According to LMBJ, InAuI2 in #12 (+0.5% uniaxial strain along [100]) has a computed smallest valence-to-conduction band gap at the same k-point of 1.422 eV. According to HSE, In2Ga3P3As2 in #160 has a computed smallest valence-to-conduction band gap at the same k-point of 0.958 eV. At the revM11 level, AgCd2GaSe4 in I-42m shows a computed smallest valence-to-conduction band gap at the same k-point of 5.621 eV. As measured, AgCd2GaSe4 (Pmn21) has a band gap of 1.7 eV (293 K, optical absorption edge). At the HSE level, BaAl2O4 in #88 shows a computed smallest valence-to-conduction band gap at the same k-point of 4.176 eV. As measured, BaAl2O4 (P63) has a band gap of 5.8 eV (approximate). According to HSE, BaSr2MgTe4 in #65 has a computed smallest valence-to-conduction band gap at the same k-point of 2.352 eV. According to GGA-PBEsol, BaSrZnB2O6 in #8 has a computed smallest valence-to-conduction band gap at the same k-point of 3.735 eV. At the HSE level, MgZn5O6 in #164 (+1% uniaxial strain along [0001]) shows a computed smallest valence-to-conduction band gap at the same k-point of 3.093 eV. At the HSE level, ordered Sc0.75Ga0.25N in #139 (on the lattice of Sc3InN4) shows a computed smallest valence-to-conduction band gap at the same k-point of 1.717 eV. According to M08-SO, W4S3Se5 in P3m1 (-1.2% biaxial strain in the (0001) plane) has a computed smallest valence-to-conduction band gap at the same k-point of 3.703 eV. At the GLLB-SC level, ordered Mg0.5Hg0.5S in #166 shows a computed smallest valence-to-conduction band gap at the same k-point of 3.303 eV. At the HSE level, CsRbCdBe2O4 in #8 shows a computed smallest valence-to-conduction band gap at the same k-point of 3.983 eV. According to DD-r2SCANH, HfSnO4 in #65 (+0.5% biaxial strain in the (001) plane) has a computed smallest valence-to-conduction band gap at the same k-point of 4.994 eV.